Mg3HfAu4 (space group P4/mmm) was studied in DFT (r2SCAN), where its lattice parameter a equals 3.257 angstrom, its cell parameter along the c axis equals 13.57 angstrom, its mass density equals 11.99 g/cm3, its average nearest-neighbour interatomic distance equals 2.850 angstrom and its minimum interatomic distance equals 2.823 angstrom.

Within DFT (r2SCAN), S substituting for Te in TiCu3Te3Se (space group R3m) (1 in 12) is found to have a lattice parameter a of 8.252 angstrom, a cell parameter along the c axis of 10.04 angstrom, an average nearest-neighbor distance at the 4-coordinate dopant site of 2.309 angstrom and a per-atom volume change ΔV/V_0 of -1.638 %.

Within r2SCAN+D3(BJ), S-site Te (TeS) (site 6 of 7) in TiMo3S7Se (space group Pm) (substituted fraction x = 1/28) is found to have a lattice parameter a of 5.614 angstrom, a lattice constant b of 3.220 angstrom, a cell parameter along the c axis of 12.47 angstrom, an average nearest-neighbor distance at the 3-coordinate dopant site of 2.731 angstrom and a per-atom volume change ΔV/V_0 of 2.079 %.

Ruddlesden–Popper Ba3Zr2O7 was studied in DFT (r2SCAN), where its lattice parameter a equals 4.204 angstrom, its cell parameter along the c axis equals 21.86 angstrom, its mass density equals 6.073 g/cm3, its average nearest-neighbour interatomic distance equals 2.264 angstrom and its mean nearest-neighbour (NN) distance of zirconium for a coordination number of 6 equals 2.105 angstrom.

S substituting for F in SrY2F8 (space group P4/mmm) (1 in 24) was studied in hybrid DFT (HSE06), where its lattice parameter a equals 5.405 angstrom, its cell parameter along the c axis equals 6.018 angstrom, its average nearest-neighbor distance at the 8-coordinate dopant site equals 2.914 angstrom and its per-atom volume change ΔV/V_0 equals 2.722 %.

L10 MnNi was studied in DFT-PBEsol, where its lattice parameter a equals 2.867 angstrom, its cell parameter along the c axis equals 2.875 angstrom, its mass density equals 7.987 g/cm3, its average nearest-neighbour interatomic distance equals 2.485 angstrom and its mean nearest-neighbour (NN) distance of nickel for a coordination number of 12 equals 2.612 angstrom. In the lab, MnNi (P4/mmm) shows a = 2.6, c = 3.55 Å (L1_0, small primitive tetragonal cell).

O-site P (PO) in BaCu2O2 (space group I41/amd) (substituted fraction x = 1/12) was studied in DFT (r2SCAN), where its lattice parameter a equals 5.791 angstrom, its cell parameter along the c axis equals 10.23 angstrom, its average nearest-neighbor distance at the 2-coordinate dopant site equals 2.103 angstrom and its per-atom volume change ΔV/V_0 equals 4.154 %.

Within DFT (r2SCAN), In3AlSb4 (space group P3m1) is found to have a lattice parameter a of 4.554 angstrom and a cell parameter along the c axis of 15.01 angstrom.

Within DFT (r2SCAN), Al-site Si (SiAl) in Ta6AlGe (space group Pm-3) (substituted fraction x = 1/4) is found to have a lattice parameter a of 5.153 angstrom, an average nearest-neighbor distance at the 12-coordinate dopant site of 2.836 angstrom and a per-atom volume change ΔV/V_0 of -0.557 %.

Within DFT (r2SCAN), TaCoNiSi3 (space group R3m) is found to have a lattice parameter a of 3.858 angstrom and a cell parameter along the c axis of 19.38 angstrom.

Li2ScMnS4 (space group P2/m) was studied in DFT (r2SCAN), where its lattice parameter a equals 6.209 angstrom, its lattice constant b equals 3.641 angstrom and its cell parameter along the c axis equals 6.380 angstrom.

MnAuGa2 (space group Pmma) was studied in DFT-PBEsol, where its lattice parameter a equals 6.461 angstrom, its lattice constant b equals 2.792 angstrom, its cell parameter along the c axis equals 6.705 angstrom, its mass density equals 10.74 g/cm3, its average nearest-neighbour interatomic distance equals 2.553 angstrom and its mean nearest-neighbour (NN) distance of manganese for a coordination number of 12 equals 2.683 angstrom.

S-site Sb (SbS) in MgZnS2 (space group P-4m2) (substituted fraction x = 1/16) was studied in DFT (r2SCAN), where its lattice parameter a equals 3.920 angstrom, its cell parameter along the c axis equals 5.643 angstrom, its average nearest-neighbor distance at the 4-coordinate dopant site equals 2.662 angstrom and its per-atom volume change ΔV/V_0 equals 2.742 %.

Within DFT (r2SCAN), P-site S (SP) in La6AsP2Te3 (space group P-1) (substituted fraction x = 1/8) is found to have a lattice parameter a of 4.393 angstrom, a lattice constant b of 9.014 angstrom, a cell parameter along the c axis of 10.03 angstrom, an average nearest-neighbor distance at the 6-coordinate dopant site of 3.013 angstrom and a per-atom volume change ΔV/V_0 of -0.278 %.

CaMnOS (space group Cmc21) was studied in hybrid DFT (HSE06) (remark: not the ground state), where its lattice parameter a equals 3.784 angstrom, its lattice constant b equals 13.58 angstrom, its cell parameter along the c axis equals 5.792 angstrom, its mass density equals 3.194 g/cm3, its average nearest-neighbour interatomic distance equals 2.184 angstrom and its minimum interatomic distance equals 1.983 angstrom.

SrPt2GaAl (space group I-4m2) was studied in DFT (r2SCAN), where its lattice parameter a equals 4.230 angstrom, its cell parameter along the c axis equals 11.14 angstrom, its mass density equals 9.573 g/cm3, its average nearest-neighbour interatomic distance equals 2.686 angstrom and its minimum interatomic distance equals 2.533 angstrom.

Within r2SCAN+rVV10, Nb2W2S5Se3 (space group P1) is found to have a lattice parameter a of 3.301 angstrom, a lattice constant b of 5.721 angstrom and a cell parameter along the c axis of 13.00 angstrom.

Na2Li2IrO4 (space group C2/m) was studied in DFT (r2SCAN), where its lattice parameter a equals 10.46 angstrom, its lattice constant b equals 3.195 angstrom and its cell parameter along the c axis equals 7.608 angstrom.

Within DFT (r2SCAN), YZrBi (space group I4/mmm) is found to have a lattice parameter a of 4.333 angstrom, a cell parameter along the c axis of 16.98 angstrom, a mass density of 8.107 g/cm3, an average nearest-neighbour interatomic distance of 3.117 angstrom and a mean nearest-neighbour (NN) distance of bismuth for a coordination number of 9 of 3.153 angstrom.

Within DFT (r2SCAN), In-site Cd (CdIn) (4-fold site) in MgLa2Zn4In3 (space group C222) (substituted fraction x = 1/9) is found to have a lattice parameter a of 6.346 angstrom, a lattice constant b of 6.358 angstrom, a cell parameter along the c axis of 11.30 angstrom, an average nearest-neighbor distance at the 4-coordinate dopant site of 2.715 angstrom and a per-atom volume change ΔV/V_0 of 0.016 %.

Within DFT (r2SCAN), Nb-site As (AsNb) in D022 niobium trialuminide (space group I4/mmm) (11.1% As doping) is found to have a lattice parameter a of 3.852 angstrom, a cell parameter along the c axis of 8.642 angstrom, an average nearest-neighbor distance at the 12-coordinate dopant site of 2.937 angstrom and a per-atom volume change ΔV/V_0 of 1.700 %.

MgInGaTe4 (space group I-4) was studied in hybrid DFT (HSE06), where its lattice parameter a equals 6.222 angstrom and its cell parameter along the c axis equals 12.32 angstrom.

Within DFT-PBEsol, Co6PtNi2Al3 (space group P-1) is found to have a lattice parameter a of 4.392 angstrom, a lattice constant b of 5.055 angstrom and a cell parameter along the c axis of 6.676 angstrom.

Within DFT (r2SCAN), Co2ZnSi (space group P4/mmm) is found to have a lattice parameter a of 2.705 angstrom, a cell parameter along the c axis of 5.909 angstrom, a mass density of 8.117 g/cm3, an average nearest-neighbour interatomic distance of 2.372 angstrom and a minimum interatomic distance of 2.323 angstrom.

tetraberyllium boride (space group P4/nmm) was studied in DFT (r2SCAN), where its lattice parameter a equals 3.344 angstrom, its cell parameter along the c axis equals 7.024 angstrom, its mass density equals 1.982 g/cm3, its average nearest-neighbour interatomic distance equals 1.980 angstrom and its minimum interatomic distance equals 1.924 angstrom. Measurements on it find a = 3.38, c = 7.06 Å (295 K) and a density of 1.94 g/cm³ (tetragonal, theoretical density).

CeTi2O6 (space group P-31m) was studied in hybrid DFT (HSE06), where its lattice parameter a equals 5.069 angstrom, its cell parameter along the c axis equals 4.832 angstrom, its mass density equals 5.126 g/cm3, its average nearest-neighbour interatomic distance equals 1.982 angstrom and its minimum interatomic distance equals 1.946 angstrom.

Within DFT (r2SCAN), ScIn2GaO6 (space group Cm) is found to have a lattice parameter a of 11.57 angstrom, a lattice constant b of 3.196 angstrom and a cell parameter along the c axis of 6.875 angstrom.

Within hybrid DFT (HSE06), Si substituting for O in delafossite CuInO2 (space group R-3m) (1 in 26) is found to have a lattice parameter a of 3.325 angstrom, a cell parameter along the c axis of 17.62 angstrom, a mean nearest-neighbor distance d_NN of the dopant site of 2.047 angstrom and a per-atom volume change ΔV/V_0 of 2.519 %.

Within DFT (r2SCAN), KNa2 (space group P63/mmc) is found to have a lattice parameter a of 7.457 angstrom, a cell parameter along the c axis of 12.30 angstrom, a mass density of 0.954 g/cm3, an average nearest-neighbour interatomic distance of 3.947 angstrom and a minimum interatomic distance of 3.727 angstrom. Experimentally, it has a = 7.48, c = 12.27 Å (MgZn2 type (C14)).

Ge substituting for In in rock-salt InAs (space group Fm-3m) (1 in 16) was studied in DFT-PBEsol, where its lattice parameter a equals 5.637 angstrom, its average nearest-neighbor distance at the 6-coordinate dopant site equals 2.719 angstrom and its per-atom volume change ΔV/V_0 equals -1.024 %.

Fe5Sn (space group P-3m1) was studied in DFT-PBEsol, where its lattice parameter a equals 4.087 angstrom and its cell parameter along the c axis equals 5.149 angstrom.

P substituting for Sb in Hf10VSnSb4 (space group C2) (1 in 8) was studied in DFT (r2SCAN), where its lattice parameter a equals 12.25 angstrom, its lattice constant b equals 10.93 angstrom, its cell parameter along the c axis equals 5.600 angstrom, its average nearest-neighbor distance at the 10-coordinate dopant site equals 2.946 angstrom and its per-atom volume change ΔV/V_0 equals -1.503 %.